Ca2WSeO8 (P2/c) (+2.25% uniaxial strain along [100]) was studied in PET-OMAD-S+D3(BJ) (machine-learned potential), where its strain energy equals 1.643 meV per atom and its longitudinal stress in uniaxial tension (+) or compression (−) equals 1.902 GPa. Within GW (G0W0@PBE), Ge₂SeTe (P2₁/m, #11) (+2.25% shear, axes [100] and [010]) (remark: doubtful: the step to a band edge, which was taken from another method's bands, may not hold here) is found to have a computed Eg (direct) of 0.422 eV. Within GGA-PBEsol, MgPdRuGe2 (I-4m2) is found to have a N(E) within ~0.2 eV of EF of 0.449 states/eV per atom. Within GGA-PBEsol, AlIn₂Sb₃ (Imm2, #44) (ε_[100] = +2%, uniaxial) is found to have a cell volume per atom of 26.1 Å3/atom. Within PET-OMAD-S (machine-learned potential), InLiZn (C2/m, #12) is found to have an incompressibility of 47 GPa. Rb2AgTlF6 (C2/m) (-2% uniaxial strain along [100]) was studied in GGA-PBEsol, where its strain energy equals 0.743 meV per atom and its longitudinal stress in uniaxial tension (+) or compression (−) equals -0.563 GPa. NiPt₄RuSi₄ (Amm2, #38) (ε_[100] = +0.5%, uniaxial) was studied in GGA-PBEsol, where its cell volume per atom equals 14.1 Å3/atom. SrCa3Po4 (Pm-3m) (+1.5% biaxial strain in the (110) plane) was studied in r²SCAN, where its electron effective mass equals 0.37 m₀. Within PBEsol+DMFT, Fe₃MnNi₅Pd (Pmm2, #25) is found to have a largest lasting magnetic moment of any d shell in the paramagnetic regime of 3.095 Bohr magnetons and a highest instantaneous on-site magnetic moment of the d electrons of 3.368 Bohr magnetons. Within r2SCAN+D3(BJ), C₅H₆O₂ (P2₁/c, #14) (P = 4.5 GPa) (remark: without LO-TO splitting) is found to have a highest phonon wavenumber at q = 0 (without LO–TO splitting) of 3265 cm^-1. InLi₂Y₂ (P4/mbm, #127) was studied in r2SCAN-L (remark: doubtful: it includes the strain energy of another functional's geometry), where its formation energy equals -0.15 eV/atom. CuHg2GaSe3S (Cm) was studied in HSE06, where its computed band gap equals 0.57 eV. Sn2GeN (P63/mmc) was studied in GGA-PBEsol, where its N(E) within ~0.2 eV of EF equals 0.376 states/eV per atom. Within r²SCAN, NbMoCo6 (P-6m2) is found to have a formation energy of 0.05 eV/atom. AlB2-type chromium diboride was studied in HSE06 (remark: doubtful), where its cell volume per atom equals 7.9 Å3/atom. Measurements on it find a volume of 7.82 Å³/atom (diffraction). Within HSEsol, carbon diselenide (CSe₂) (Pa3̄, #205) (P = 0.5 GPa) is found to have a computed band gap of 2.99 eV.